Compound	Symmetry	Case	Method	Remark	Highest zone-center phonon frequency [cm-1]	experiment
HfAu2Al intermetallic	Fm-3m	-	PET-OMAD-S (machine-learned potential)	without LO-TO splitting	201	-
W5Nb3	R32	-	DFT (PBEsol)	without LO-TO splitting	275	-
matlockite-type BaFBr	P4/nmm	-	PET-OMAD-S (machine-learned potential)	without LO-TO splitting	255	-
ordered In0.5Sc0.5N	R3m	-	PET-OMat-S (machine-learned potential)	without LO-TO splitting	565	-
PbAs2O6	P-31m	fixed PbSb2O6 cell	DFT (PBEsol)	doubtful; without LO-TO splitting	642	-
rock-salt SrO	Fm-3m	at 9 GPa	DFT (PBEsol)	without LO-TO splitting	255	SrO (Fm-3m) at ambient pressure: highest zone-centre phonon 224 cm⁻¹
RbLaO2	R-3m	-	PET-OMAD-S (machine-learned potential)	without LO-TO splitting	393	-
NiCu2Al3	P4/mmm	-	PET-OMAD-S (machine-learned potential)	without LO-TO splitting	346	-
RuIr intermetallic	P-3m1	-	DFT (PBEsol)	without LO-TO splitting	269	-
wurtzite ZnTe	-	-	PET-OMAD-S (machine-learned potential)	without LO-TO splitting	185	ZnTe (zinc blende, F-43m): highest zone-centre phonon 177 cm⁻¹ (single crystal, 300 K, off-resonance Raman)
pyrite-type RuSe2	-	at 6 GPa	DFT (PBEsol)	without LO-TO splitting	302	-
rock-salt CaO	Fm-3m	-	DFT (PBEsol)	without LO-TO splitting	277	highest zone-centre phonon 311 cm⁻¹
vanadium carbide V2C	P-3m1	-	PET-OMAD-S (machine-learned potential)	without LO-TO splitting	697	-
hexagonal close-packed Re	-	(0001) plane strained biaxially by -1.2%	r2SCAN meta-GGA	without LO-TO splitting	124	-
RuNbN2	P-6m2	-	DFT (PBEsol)	without LO-TO splitting	557	-
gallium indium phosphide GaIn2P3	I-4m2	-	DFT (PBEsol)	without LO-TO splitting	341	-
L21 YAu2In	-	-	DFT (PBEsol)	without LO-TO splitting	152	-
antifluorite Mg2Ge	-	fixed Mg2Si cell	DFT (PBE)	without LO-TO splitting	257	-
AlB2-type ScB2	P6/mmm	at 15 GPa	DFT (PBEsol)	without LO-TO splitting	846	-
SiSn	R-3m	-	DFT (PBEsol)	without LO-TO splitting	381	-
Ti2Cd	I4/mmm	-0.8% biaxial strain in the (001) plane	DFT (PBEsol)	without LO-TO splitting	277	-
Pb2NH	R-3m	-	DFT (PBEsol)	without LO-TO splitting	424	-
lithium zinc phosphide LiZnP	F-43m	-	WC	without LO-TO splitting	377	highest zone-centre phonon 363 cm⁻¹ (Raman scattering)
NbWCo6	P-6m2	-	DFT (PBEsol)	without LO-TO splitting	312	-